First-principles data

Au4TeSe5 (space group I4/m), on the lattice of Ag4TeSe5 by AM05 => DOS within ~0.2 eV of EF 0.462 states/eV per atom
Tl4SrBaS4 (space group #10) by hybrid DFT (HSE06) (remark: doubtful: it includes the strain energy of another functional's geometry) => ΔHf -1.14 eV atom⁻¹
ZrIr6Al (space group P4/mmm), +2% uniaxial strain along [001] by DFT (r2SCAN) => average strain perpendicular to the loading direction -0.752 %
sodium oxide (space group #62) by MACE-MPA-0 (machine-learned potential) => average volume per atom 13.8 Å^3/atom [measured: Na2O (Fm-3m): volume 14.25 Å³/atom (diffraction)]
GaLuCl6 (space group #5) by HSE06+D3 => average volume per atom 27.0 Å^3/atom
HfCaNa2Te4 (space group #10), ε_biax = +1% in the (010) plane by PET-MAD-S 1.6+D3(BJ) (machine-learned potential) => average volume per atom 29.9 Å^3/atom
triiron aluminide (space group #225), uniaxially strained by -1.2% along [111] by HISS (remark: doubtful: the cells may be in different spin or electronic states, so their differences needn't come from the stated change) => average volume per atom 13.1 Å^3/atom
GaInAg2Au8 (space group #12), C2/m-type ordering by PET-MAD-S 1.6 (machine-learned potential) => average volume per atom 17.8 Å^3/atom
Hf2TaSe6 (space group #12) by HSE06+D3(BJ) => calculated energy band gap 0.00 eV
GaAl2WHf2 (space group #12) by MS-B86bl => DOS within ~0.2 eV of EF 0.605 states/eV per atom
ZnCoS2 (space group P-4m2), on the lattice of ZnCoSe2 by rVV10 => largest local magnetic moment (spin contribution) 2.021 μ_B
TiMnCl6 (space group #148), shear strain of +2.25% between the [11-20] and [0001] directions by hybrid DFT (HSE06) => magnetic moment per atom 0.62 μB/atom
Mg2AgF5 (space group Cmcm), -2% biaxial strain in the (001) plane by hybrid DFT (HSE06) => calculated energy band gap 4.34 eV
MgHf4N2S (space group #187) by LAK (remark: doubtful: it includes the strain energy of another functional's geometry) => ΔHf -1.23 eV atom⁻¹
MnCrV4 (space group #123), ε_biax = +2.4% in the (100) plane by DFT-PBEsol => average volume per atom 12.6 Å^3/atom
strontium arsenide (space group #167) by hybrid DFT (HSE06) (remark: doubtful) => hole effective mass (harmonic mean over directions) 0.476 m_e
Rh6NdGe4 (space group #187), under 16 GPa by DFT (r2SCAN) (remark: doubtful) => index of refraction at 589 nm 3.502, k at 589 nm 3.051
FePtPd2 (space group P3m1) by SevenNet-l3i5 (machine-learned potential) => average volume per atom 14.6 Å^3/atom
Zn7S5Se2 (space group C2/m) by MACE-MPA-0 (machine-learned potential) => ΔHf -0.47 eV atom⁻¹
Cr5Ti3 (space group #65) by DFT (r2SCAN) => DOS within ~0.2 eV of EF 1.461 states/eV per atom
Ca6SO2Cl6 (space group #162) by r²SCAN+D3(BJ) => lattice constant a 6.600 Å, lattice constant c 8.913 Å, D_calc 2.555 g/cm^3, avg. NN distance rNN 2.594 Å
CaTe2O5 (space group #15) by DFT-PBEsol => conduction-band effective mass 0.91 m_e
C22H12S2 (space group #4) by B3PW91 => calculated energy band gap 2.56 eV
Rb2SiSb2 (space group #72), (010) biaxial strain, ε∥ = +1%, ε⊥ = 0 by r²SCAN+D3(BJ)-ATM => ΔE vs. the undeformed cell 1.233 meV per atom, average in-plane normal stress (+ tensile, − compressive) 0.499 GPa
Mg2SrSb2O8 (space group #148) by B1WC => calculated smallest valence-to-conduction band gap at the same k-point 3.658 eV
In6GaAs6Sb (space group R3m), +1.2% biaxial strain in the (0001) plane by BEEF-vdW => ΔE vs. the undeformed cell 2.440 meV per atom, average in-plane normal stress (+ tensile, − compressive) 1.069 GPa
Pb4ZnSeTe4 (space group #44) by DFT (r2SCAN) => calculated smallest valence-to-conduction band gap at the same k-point 0.803 eV
Pb5Zn3Se4Te4 (space group #8), at the lattice parameters of Zn3Hg5Se4Te4 by HSE12 => calculated energy band gap 1.04 eV
Sn2Ge5Se3Te4 (space group Cm), +3% biaxial strain in the (100) plane by DFT (r2SCAN) => average volume per atom 30.0 Å^3/atom
La4N2O3 (space group #12) by DFT-PBEsol => ΔHf -2.49 eV atom⁻¹
B2 AlIr (space group #221) by DFT-PBEsol (remark: doubtful) => Fermi velocity averaged over the Fermi surface 3.509 10⁵ m/s
TiTaMo2O6 (space group R3) by DFT (r2SCAN) (remark: doubtful: a missing or small moment may come from starting with too little spin, or none) => ΔHf -2.25 eV atom⁻¹